At the PET-OMat-S+D3(BJ) (machine-learned potential) level, C₈H₁₂N₄ (P-1) (+1.2% [001] uniaxial strain) shows a cell volume per atom of 9 Å³ per atom. In the lab, unstrained C8H12N4 (P-1) shows a volume of 9.86 Å³/atom (183 K, diffraction).

According to DFT-r2SCAN, SnGeSi7C3 (Cm) (-4.5% biaxial strain in the (001) plane, other dimensions held) has a density of states within about 0.4 eV of the Fermi energy of 0.154 states/eV per atom, a ΔE vs. the undeformed cell of 59.05 meV/atom and a mean biaxial stress (tension positive) of -14.65 GPa.